Simulation summary

crystal, space group, case, measured, functional, result
fluorite-type Sn2Pt, -, -, -, PBEsol, electronic DOS in a window of about ±0.2 eV centered on the Fermi energy 0.347 states/eV per atom; Fermi velocity averaged over the Fermi surface 8.876 10⁵ m/s; G_Hill 26.47 GPa; isotropic Young's modulus in the Voigt–Reuss–Hill (VRH) scheme 73.40 GPa; elastic stiffness constant C11 150.8 GPa; elastic stiffness constant C12 85.92 GPa
NaZnSb, P4/nmm, +2% biaxial strain in the (001) plane, -, PBEsol, "electronic DOS in a window of about ±0.2 eV centered on the Fermi energy 0.135 states/eV per atom; Drude ħω_p (rms average over x, y and z) 1.870 eV; ab-plane unscreened plasma frequency 2.251 eV; free-carrier plasma energy in the c direction 0.598 eV; product of resistivity and electron mean free path, averaged over directions 75.98 10⁻¹⁶ Ω m²; bulk resistivity × MFP, basal plane 55.34 10⁻¹⁶ Ω m²"
trigonal Cu-Al compound Cu2Al3, #164, "(0001) plane strained biaxially by +2%, remaining dimensions unchanged", -, r2SCAN, electronic DOS in a window of about ±0.2 eV centered on the Fermi energy 0.237 states/eV per atom; E_strain 10.42 meV/atom; mean in-plane stress (negative in compression) 5.372 GPa
monoclinic Ti-Mo compound TiMo3, #10, in the WMo3 lattice, -, LDA (VWN), electronic DOS in a window of about ±0.2 eV centered on the Fermi energy 0.828 states/eV per atom; Fermi velocity averaged over the Fermi surface 4.454 10⁵ m/s
C15 ZrZn2, Fd-3m, -, -, PBE, electronic DOS in a window of about ±0.2 eV centered on the Fermi energy 1.253 states/eV per atom
cubic Y-Cd-Pb compound YCdPb, #216, -, -, LDA, electronic DOS in a window of about ±0.2 eV centered on the Fermi energy 0.631 states/eV per atom; Fermi velocity averaged over the Fermi surface 5.280 10⁵ m/s; G_Hill 8.92 GPa; isotropic Young's modulus in the Voigt–Reuss–Hill (VRH) scheme 25.45 GPa; elastic stiffness constant C11 69.02 GPa; elastic stiffness constant C12 52.39 GPa
tetragonal ordered Zr0.5Hf0.5C, #123, -, -, PBEsol, electronic DOS in a window of about ±0.2 eV centered on the Fermi energy 0.142 states/eV per atom; G_Hill 179.4 GPa; isotropic Young's modulus in the Voigt–Reuss–Hill (VRH) scheme 432.0 GPa; elastic stiffness constant C11 473.9 GPa; elastic stiffness constant C12 147.5 GPa; elastic stiffness constant C13 106.0 GPa
rock-salt ScAs, -, -, -, PBEsol, electronic DOS in a window of about ±0.2 eV centered on the Fermi energy 0.138 states/eV per atom; G_Hill 58.33 GPa; isotropic Young's modulus in the Voigt–Reuss–Hill (VRH) scheme 144.8 GPa; elastic stiffness constant C11 215.2 GPa; elastic stiffness constant C12 32.06 GPa; elastic stiffness constant C44 42.79 GPa
B1 HfC, -, biaxially strained by +0.5% in the (110) plane, -, r2SCAN, "electronic DOS in a window of about ±0.2 eV centered on the Fermi energy 0.122 states/eV per atom; Drude ħω_p (rms average over x, y and z) 3.671 eV; product of resistivity and electron mean free path, averaged over directions 28.14 10⁻¹⁶ Ω m²; E_strain 1.104 meV/atom; mean in-plane stress (negative in compression) 2.795 GPa"
D022 Al3Nb, #139, uniaxially strained by -2% along [110], -, optB88-vdW, electronic DOS in a window of about ±0.2 eV centered on the Fermi energy 0.125 states/eV per atom
SrGe2, P6/mmm, -, -, PW91, electronic DOS in a window of about ±0.2 eV centered on the Fermi energy 0.439 states/eV per atom; Fermi velocity averaged over the Fermi surface 7.241 10⁵ m/s
hexagonal close-packed La, -, P = 4 GPa, -, r²SCAN+SOC, electronic DOS in a window of about ±0.2 eV centered on the Fermi energy 1.561 states/eV per atom; Fermi velocity averaged over the Fermi surface 3.781 10⁵ m/s
hexagonal ScP2 (scandium phosphide), #191, -, -, PBEsol, "electronic DOS in a window of about ±0.2 eV centered on the Fermi energy 0.479 states/eV per atom; Fermi velocity averaged over the Fermi surface 8.129 10⁵ m/s; Drude ħω_p (rms average over x, y and z) 7.621 eV; ab-plane unscreened plasma frequency 8.520 eV; free-carrier plasma energy in the c direction 5.391 eV; product of resistivity and electron mean free path, averaged over directions 7.659 10⁻¹⁶ Ω m²"
rock-salt YS, -, P = 1.5 GPa, "YS (Fm-3m): shear modulus = 48.9 GPa (from the elastic constants, on a single crystal); YS (Fm-3m) at ambient pressure: Young's modulus = 125.5 GPa (single crystal, isotropic average of ultrasonic single-crystal elastic constants), C11 = 250 GPa, C12 = 20 GPa", LDA, electronic DOS in a window of about ±0.2 eV centered on the Fermi energy 0.419 states/eV per atom; Fermi velocity averaged over the Fermi surface 9.352 10⁵ m/s; G_Hill 54.64 GPa; isotropic Young's modulus in the Voigt–Reuss–Hill (VRH) scheme 142.0 GPa; elastic stiffness constant C11 298.0 GPa; elastic stiffness constant C12 27.68 GPa
MAX-phase AlTi2N, -, -, -, WC, electronic DOS in a window of about ±0.2 eV centered on the Fermi energy 0.464 states/eV per atom
TiTaAg2, P-6m2, on the lattice of TiTaCu2, -, r2SCAN, "electronic DOS in a window of about ±0.2 eV centered on the Fermi energy 0.906 states/eV per atom; Drude ħω_p (rms average over x, y and z) 4.630 eV; ab-plane unscreened plasma frequency 4.798 eV; free-carrier plasma energy in the c direction 4.273 eV; product of resistivity and electron mean free path, averaged over directions 10.43 10⁻¹⁶ Ω m²; bulk resistivity × MFP, basal plane 9.936 10⁻¹⁶ Ω m²"
trigonal CaZn2Sb2 (calcium zinc antimonide), #164, biaxially strained by -1% in the (0001) plane, -, LDA, electronic DOS in a window of about ±0.2 eV centered on the Fermi energy 0.024 states/eV per atom; E_strain 1.579 meV/atom; mean in-plane stress (negative in compression) -1.122 GPa
rhombohedral AlNbC2 (aluminum niobium carbide), #166, -, -, PBE, electronic DOS in a window of about ±0.2 eV centered on the Fermi energy 0.185 states/eV per atom; Fermi velocity averaged over the Fermi surface 6.721 10⁵ m/s
AuGaO2, R-3m, -, -, LDA, electronic DOS in a window of about ±0.2 eV centered on the Fermi energy 0.082 states/eV per atom
hexagonal close-packed Sr, -, -, -, PBE, electronic DOS in a window of about ±0.2 eV centered on the Fermi energy 1.359 states/eV per atom; Fermi velocity averaged over the Fermi surface 2.692 10⁵ m/s
tetragonal Ta2Si (tantalum silicide), #140, biaxially strained by +2% in the (110) plane, -, PBE, electronic DOS in a window of about ±0.2 eV centered on the Fermi energy 0.575 states/eV per atom; E_strain 15.39 meV/atom; mean in-plane stress (negative in compression) 7.407 GPa
fluorite-type Ga2Pt, -, shear strain of +1.12% between the [110] and [001] directions, -, PBE+SOC, electronic DOS in a window of about ±0.2 eV centered on the Fermi energy 0.382 states/eV per atom; Fermi velocity averaged over the Fermi surface 10.08 10⁵ m/s
rock-salt LaS, #225, biaxially strained by -2% in the (001) plane, -, optB88-vdW, electronic DOS in a window of about ±0.2 eV centered on the Fermi energy 0.471 states/eV per atom; Fermi velocity averaged over the Fermi surface 8.426 10⁵ m/s; E_strain 15.22 meV/atom; mean in-plane stress (negative in compression) -5.059 GPa
tetragonal NbRuNiSi2 (niobium ruthenium nickel silicide), #119, -, -, WC, electronic DOS in a window of about ±0.2 eV centered on the Fermi energy 0.546 states/eV per atom
hexagonal Rh-Al compound RhAl, #194, -, -, PBEsol, electronic DOS in a window of about ±0.2 eV centered on the Fermi energy 0.664 states/eV per atom; Fermi velocity averaged over the Fermi surface 5.098 10⁵ m/s; G_Hill 75.10 GPa; isotropic Young's modulus in the Voigt–Reuss–Hill (VRH) scheme 198.9 GPa; elastic stiffness constant C11 278.8 GPa; elastic stiffness constant C12 102.1 GPa
hexagonal TaTiC2 (tantalum titanium carbide), #187, -, -, r2SCAN, "electronic DOS in a window of about ±0.2 eV centered on the Fermi energy 0.275 states/eV per atom; Fermi velocity averaged over the Fermi surface 6.308 10⁵ m/s; Drude ħω_p (rms average over x, y and z) 4.949 eV; ab-plane unscreened plasma frequency 3.732 eV; free-carrier plasma energy in the c direction 6.756 eV; product of resistivity and electron mean free path, averaged over directions 13.25 10⁻¹⁶ Ω m²"
Zr3NbN4, Pm-3m, -, -, PBE, electronic DOS in a window of about ±0.2 eV centered on the Fermi energy 0.416 states/eV per atom
α-Cr, -, -, "shear modulus = 115 GPa (handbook value), Young's modulus = 279 GPa (300 K, bulk), C11 = 346 GPa (single crystal), C12 = 66 GPa (single crystal)", PBE, electronic DOS in a window of about ±0.2 eV centered on the Fermi energy 0.701 states/eV per atom; Fermi velocity averaged over the Fermi surface 5.163 10⁵ m/s; G_Hill 125.3 GPa; isotropic Young's modulus in the Voigt–Reuss–Hill (VRH) scheme 323.8 GPa; elastic stiffness constant C11 492.3 GPa; elastic stiffness constant C12 142.3 GPa
tetragonal LaC2, #139, -, -, PBE, electronic DOS in a window of about ±0.2 eV centered on the Fermi energy 0.343 states/eV per atom; Fermi velocity averaged over the Fermi surface 7.145 10⁵ m/s
tetragonal WGeTi, #107, -, -, PBEsol, electronic DOS in a window of about ±0.2 eV centered on the Fermi energy 0.470 states/eV per atom; Fermi velocity averaged over the Fermi surface 3.447 10⁵ m/s; G_Hill 103.6 GPa; isotropic Young's modulus in the Voigt–Reuss–Hill (VRH) scheme 264.6 GPa; elastic stiffness constant C11 310.1 GPa; elastic stiffness constant C12 146.7 GPa
L12 InPt3, #221, -, -, LAK, electronic DOS in a window of about ±0.2 eV centered on the Fermi energy 0.748 states/eV per atom; Fermi velocity averaged over the Fermi surface 4.086 10⁵ m/s
tetragonal Pt-Rh compound PtRh, #141, -, -, PBEsol, "electronic DOS in a window of about ±0.2 eV centered on the Fermi energy 1.675 states/eV per atom; Fermi velocity averaged over the Fermi surface 3.813 10⁵ m/s; Drude ħω_p (rms average over x, y and z) 8.064 eV; ab-plane unscreened plasma frequency 8.433 eV; free-carrier plasma energy in the c direction 7.272 eV; product of resistivity and electron mean free path, averaged over directions 3.838 10⁻¹⁶ Ω m²"